First-principles data

Compound  Symmetry  Case  Method  Remark  Result  lab value
Ga3As2Bi  I-4m2, #119  -  DFT (PBE)  -  volume 26.7 Å³ per atom  -
SrCaO2  P-6m2  +2% uniaxial strain along [1-100], other dimensions held  DFT (PBEsol)  doubtful  electron effective mass 0.75 electron masses  -
MoTiSe3Te  P2_1/m, #11  under uniaxial strain of -1% in the [100] direction  rev-vdW-DF2  -  lattice constant a 6.148 Å; lattice constant b 3.452 Å; density 6.340 g/cm³; mean distance to the nearest neighbour 2.581 Å; shortest distance from Se to its first shell of neighbours 2.519 Å; longest distance from Se to its first shell of neighbours 2.569 Å  -
L21 NbRu2Al  -  -  AM05  -  volume 14.3 Å³ per atom  volume = 14.43 Å³/atom (diffraction)
In6GeS  P-6m2, #187  -  MACE-MPA-0 (machine-learned potential)  -  volume 31.0 Å³ per atom  -
Zn2SbI  P-6m2, #187  under 0.5 GPa pressure  DFT (r2SCAN)  -  volume 25.4 Å³ per atom  -
SrPbTiSnO6  R3m  +1.5% uniaxial strain along [0001]  DFT (PBE)  -  lattice constant a 5.682 Å; lattice constant c 14.28 Å; density 6.955 g/cm³; mean distance to the nearest neighbour 2.132 Å; shortest distance from Sr to its first shell of neighbours 2.803 Å; longest distance from Sr to its first shell of neighbours 2.978 Å  -
TlNaTiF6  F-43m, #216  -  DFT (PBEsol)  doubtful  hole mass (harmonic mean over directions) 1.948 m_e  -
indium monosulfide  I4/mcm, #140  under uniaxial strain of +2.25% in the [110] direction, other dimensions fixed  DFT (r2SCAN)  -  mean distance to the nearest neighbour 2.698 Å; shortest distance from S to its first shell of neighbours 2.495 Å; longest distance from S to its first shell of neighbours 2.499 Å  -
Cd2MgSeTe2  P3m1, #156  -1% (0001) biaxial strain  DFT (PBE)  -  lattice constant a 4.513 Å; lattice constant c 11.19 Å; density 4.907 g/cm³; mean distance to the nearest neighbour 2.724 Å; shortest distance from Mg to its first shell of neighbours 2.588 Å; longest distance from Mg to its first shell of neighbours 2.787 Å  -
Ti2S3O  Amm2  +1.6% uniaxial strain along [010]  DFT (r2SCAN)  -  computed band gap 0.00 eV  -
rhenium hexachloride  R-3, #148  under 6 GPa pressure  rev-vdW-DF2  -  magnetic moment 0.11 μB per atom  -
Ru7Pt3  Amm2, #38  under uniaxial strain of +2.4% in the [001] direction  DFT (PBEsol)  -  volume 14.0 Å³ per atom  -
H2ZnO2  -  sheet, biaxial strain ε∥ = +0.5%  DFT (r2SCAN)  -  ionization energy 4.12 eV  -
InFePBr  P4mm, #99  -  PET-OMat-S (machine-learned potential)  doubtful: it includes the strain energy of another functional's geometry  formation energy -0.01 eV per atom  -
4H-Si  P63/mmc  +1% biaxial strain in the (11-20) plane  CHGNet 0.3.0 (machine-learned potential)  -  volume 20.6 Å³ per atom  unstrained Si (Fd-3m): volume = 20.02 Å³/atom (298 K, diffraction)
CoCu  P4/nmm, #129  -  DFT (PBE)  without LO-TO splitting  highest zone-center phonon 266 cm⁻¹  -
VW2NbS8  P3m1, #156  +2.25% (0001) biaxial strain  PBE+D3(BJ)  -  volume 18.2 Å³ per atom  -
Ga2Al2SnO8  C2/m  -  DFT (PBEsol)  -  volume 11.2 Å³ per atom  -
CdBe3SSe3  R3m  -  GLLB-SC  -  electron effective mass 0.62 electron masses  -
ordered AlTe0.25Se0.375S0.375  Cm, #8  -  DFT (LDA)  -  computed smallest direct gap 1.257 eV  -
dicobalt silicide  Fm-3m, #225  -  DFT (PBE)  -  computed band gap 0.00 eV  Co2Si (Pnma): band gap = 0 eV (metallic, no gap)
CoFe  Imma, #74  under biaxial strain of +1.6% in the (001) plane, other dimensions fixed  MACE-MPA-0 (machine-learned potential)  -  energy relative to the unstrained cell 8.790 meV/atom; mean in-plane stress, positive in tension 7.287 GPa  -
Ir6TaGeSi  P-6, #174  -  DFT (r2SCAN)  doubtful: it includes the strain energy of another functional's geometry  formation energy -0.23 eV per atom  -